Ba3Sc2S6 (I4/mmm), on the lattice of Ba3Lu2S6 by r2SCAN+D3(BJ) -> calculated band gap 1.57 eV
B2 VRu (Pm-3m), -1% biaxial strain in the (111) plane by r²SCAN -> calculated band gap 0.00 eV; vs experiment: unstrained VRu (CsCl type, Pm-3m): band gap 0 eV (a metal, no gap)
CuAu-ordered CuInS2 (P-4m2) by revPBE0 -> calculated band gap 1.86 eV; vs experiment: CuInS2 (chalcopyrite, I-42d): band gap 1.53 eV (300 K)
BaGa3Al (I4mm) by HSE06 -> calculated band gap 0.00 eV
ZrAs2O6F2 (P-3m1) by HSE06+D3 -> calculated band gap 5.87 eV
CaMg2H6 (P4/mmm) by HSE06 -> calculated band gap 3.44 eV
fluorite-type SrCl2 (Fm-3m), -2.4% uniaxial strain along [110], other dimensions held by HISS+SOC -> calculated band gap 7.35 eV; vs experiment: unstrained SrCl2 (Fm-3m): band gap 7.5 eV (Cl K and L2)
SrMg2TeO6 (R-3), at 2.5 GPa by r²SCAN -> calculated band gap 3.98 eV
Cd3Hg2S5 (R3m) by r²SCAN -> calculated band gap 0.55 eV
Ca3ZnO (Pm-3m) by r2SCAN-L -> calculated band gap 0.00 eV
MgCdO2 (R-3m), +1% biaxial strain in the (0001) plane by mBEEF -> calculated band gap 1.94 eV
SrCaMgS3 (C2/c), on the lattice of SrCaMgSe3 by GW (G0W0 from r2SCAN) -> calculated band gap 4.06 eV
RbMgSbI6 (P312) by RS-DDH -> calculated band gap 3.80 eV
NbN (I4_1md), +1.2% biaxial strain in the (001) plane by HSE06 -> calculated band gap 0.90 eV; vs experiment: unstrained NbN (phase not stated): band gap 0 eV (a metal, no gap)
Ga2PAs (P3m1), +2.25% shear strain between [11-20] and [1-100] by vdW-DF3-opt2 -> calculated band gap 0.66 eV; vs experiment: unstrained GaP0.5As0.5 (alloy, F-43m): band gap 2.05 eV
KBr2 (C2/m), +3% biaxial strain in the (100) plane by HSE06 -> calculated band gap 3.35 eV
Ba2In2O5 (Ima2), +2.4% uniaxial strain along [100] by HSE06 -> calculated band gap 2.09 eV; vs experiment: Ba2In2O5 (Ima2): optical gap 2.94 eV (at an unstated temperature, by diffuse reflectance spectroscopy, on a polycrystal)
BaTaNbO6 (Cm) by r²SCAN -> calculated band gap 4.09 eV
CuHg2AlS4 (I-4) by HSE06 -> calculated band gap 1.38 eV
wolframite-type MgMoO4 (P2/c) by HISS -> calculated band gap 4.63 eV; vs experiment: MgMoO4 (C2/m): band gap 4.97 eV (single crystal, optical absorption edge)
B2AlP2As (I-4m2) by MN15-L -> calculated band gap 0.95 eV
InGaAl4N3P3 (Cm) by PBEsol -> calculated band gap 0.18 eV
Cu3Si (P63/mmc) by HSE12 -> calculated band gap 0.00 eV
VIr2Rh (P4/mmm), -1% biaxial strain in the (110) plane by r²SCAN -> calculated band gap 0.00 eV